{"compound": "Sr7Nb6O21", "space_group": "R-3, #148", "system": "interstitial He", "method": "r2SCAN", "binding energy of a single interstitial He atom [eV]": -1.37, "change in cell volume induced by one extra helium atom [Å^3]": 5.3, "change in total magnetic moment of the cell on adding one He atom [μ_B]": 0.00}
{"compound": "Y3Zn3Al2", "space_group": "Cmcm, #63", "method": "r2SCAN", "density [g/cm³]": 5.06, "energy relative to competing phases [meV/atom]": 11, "E_coh [eV/atom]": 3.47, "N(EF) [per eV per atom]": 0.63}
{"compound": "(103) TlSn2Se3 surface", "space_group": "Immm, #71", "method": "RPBE", "E_surf [J/m²]": 0.0}
{"compound": "AuAl7W12O48", "space_group": "P1", "method": "r2SCAN", "K0 [GPa]": 34}
{"compound": "LaV3O9", "space_group": "C222_1, #20", "method": "HSEsol", "computed minimum direct band gap [eV]": 4.33, "density [g/cm³]": 3.50, "energy relative to competing phases [meV/atom]": 32}
{"compound": "PbMg15Te8S8", "space_group": "C2, #5", "method": "HSEsol", "ΔEf [eV/atom]": -1.2}
{"compound": "TiVO3", "space_group": "R3c", "method": "r2SCAN+U+rVV10", "ΔEf [eV/atom]": -2.9}
{"compound": "LiCuFeO4", "space_group": "Imma", "method": "r2SCAN", "density [g/cm³]": 4.41, "energy relative to competing phases [meV/atom]": 4, "E_coh [eV/atom]": 4.42}
{"compound": "ScIn", "space_group": "P4/mmm, #123", "method": "r2SCAN+rVV10", "highest magnetic moment on any atom [μ_B]": 0.39, "saturation magnetization [T]": 0.00, "Fermi-level spin polarization magnitude [%]": 0.00, "min(E_non-FM) − EFM [meV per magnetic atom]": -49.2}
{"compound": "CdSnN2", "space_group": "Pmc21", "method": "HSE06", "computed minimum direct band gap [eV]": 0.50}
{"compound": "(010) SrCd3O4 surface", "space_group": "Cmmm, #65", "method": "r2SCAN", "E_surf [J/m²]": 0.7}
{"compound": "TlScS2", "space_group": "P6_3/mmc, #194", "method": "r2SCAN, without spin-orbit coupling, over all directions", "CBM effective mass [m0]": 1.13}
{"compound": "Y5MgAl3", "space_group": "P6_3/mcm, #193", "method": "r2SCAN, from the Fermi surface", "mean plasma frequency [eV]": 2.17}
{"compound": "Pd", "system": "NSP calculation", "method": "r2SCAN", "ΔEf [eV/atom]": 0.0}
{"compound": "B-type Gd2Si2O7", "method": "r2SCAN, with HSE06's ε∞", "highest optical phonon frequency for q → 0 including the nonanalytic term [cm^-1]": 1080}
{"compound": "(110) ThB12 surface", "space_group": "Fm-3m, #225", "method": "r2SCAN", "E_surf [J/m²]": 2.6}
{"compound": "NaYTe4", "space_group": "P4/nbm, #125", "method": "r2SCANh", "net magnetic moment μ [μ_B/atom]": 0.0}
{"compound": "Ti3NbC", "space_group": "C2/m, #12", "system": "interstitial Al", "method": "r2SCAN", "remark": "with one Nb atom pushed out of its site, with the framework broken", "binding energy of a single interstitial Al atom [eV]": -1.00}
{"compound": "Sr4FeRh2O9", "space_group": "P321, #150", "method": "r2SCAN", "ΔEf [eV/atom]": -2.2}
{"compound": "CaYF5", "space_group": "C2/c, #15", "method": "r2SCAN", "atomic volume [Å³/atom]": 13}
{"compound": "CaBi2O4", "space_group": "C2/c, #15", "method": "HSE06", "computed minimum direct band gap [eV]": 3.72, "computed band gap with SOC [eV]": 3.56}
{"compound": "rutile MgF2", "method": "HSE06", "computed minimum direct band gap [eV]": 9.54, "measured": "band gap = 12.0 eV"}
{"compound": "K2HoF5", "space_group": "Pnma, #62", "method": "the Hubbard-I limit (on PBEsol, with multiplets scaled to measurement)", "valency of the f-element ion within the Hubbard-I approximation": 3, "energy cost of promoting an electron from the occupied bands into the f states within Hubbard-I [eV]": 7.7}
{"compound": "KPt3Si", "space_group": "P4mm, #99", "method": "r2SCAN", "shear modulus μ [GPa]": 52, "Young's modulus [GPa]": 139}